Simulation summary

Crystal, Symmetry, Case, lab value, Method, Remark, Result
AlB2-type PuB2, P6/mmm, +2% uniaxial strain along [0001], unstrained PuB2 (P6/mmm): volume = 11.57 Å³/atom (diffraction), DFT (r2SCAN), not the ground state, atomic volume 12.0 Å³/atom
AtLa3O4, #123, -, -, HSE06+BSE, -, spectral reflectance at 589 nm 15.06 %; real part of the complex refractive index at 589 nm 2.269
foordite (tin niobate), -, "+4.5% equibiaxial strain in (001), other strain components zero", -, DFT (r2SCAN), -, mean in-plane stress (negative in compression) 10.22 GPa
InAs, P63/mmc, -, -, hybrid DFT (HSE06), -, DOS within ~0.2 eV of E_F 0.292 states/eV per atom; mean magnitude of the group velocity on the Fermi surface 8.739 10⁵ m/s
AgTe4W2, #156, -, -, hybrid DFT (HSE06), -, DOS within ~0.2 eV of E_F 0.165 states/eV per atom
MoS8W3, #44, -, -, rev-vdW-DF2, -, hole effective mass (harmonic mean over directions) 0.717 m_e
Ta2WFe, P4/mmm, spins alternating (110) planes, -, r2SCAN-L, -, magnetic moment per atom 0.00 μB per atom
Zr5NbC5, C2/m, "+1.5% uniaxial strain along [001], other dimensions held", -, HSEsol, -, calculated VBM–CBM gap 0.00 eV
Al2Ca3O9Ti, #164, -, -, DFT (r2SCAN), -, calculated density 3.804 g/cc; average nearest-neighbor distance 2.021 Å; lattice constant a 5.317 Å; unit cell dimension c 6.526 Å; mean distance between the calcium site and the 12 closest atoms 2.661 Å
PtSn4, #68, under uniaxial strain of -0.5% in the [100] direction, -, MS-PBEl, -, DOS within ~0.2 eV of E_F 0.318 states/eV per atom
BeMnTe2, #122, -, -, DFT (r2SCAN), -, atomic volume 26.7 Å³/atom
Ca2Ga3LaPdPt2, #38, under an applied pressure of 6 GPa, -, HSE12, -, DOS within ~0.2 eV of E_F 0.388 states/eV per atom
Mo4TiSe8Te2, P3m1, -, -, r2SCAN+rVV10, -, atomic volume 21.8 Å³/atom
Mg5SSe5Zn, #146, -, -, PET-OMAD-S (machine-learned potential), -, atomic volume 24.9 Å³/atom
Ti2Fe7, Fmmm, -, -, EAM (force field), without LO-TO splitting, highest Γ-point phonon frequency 447 cm-1
Y2O2Te, I4/mmm, +1% biaxial strain in the (110) plane, -, rSCAN, -, atomic volume 19.3 Å³/atom